[HSE06] Ba3NbVO8 (R3m): theoretical lowest direct bandgap = 5.62 eV
[r2SCAN+U+rVV10] triclinic MoCl₄ (molybdenum tetrachloride) (P1̄, No. 2): mass per unit volume = 3.21 g/cc, E_hull (compound itself excluded from the hull) = 35 meV per atom; vs experiment: MoCl4 (phase not stated): density = 3.2 g/cm³
[PBE0] BeP2O6 (Ibam): cell volume per atom = 12.1 Å³ per atom; vs experiment: BeP2O6 (P21/c): volume = 11.51 Å³/atom (diffraction)
[r2SCAN] tetragonal N₃Sb₂ThU₂ (P4/nmm, No. 129): E_form = -1.42 eV/atom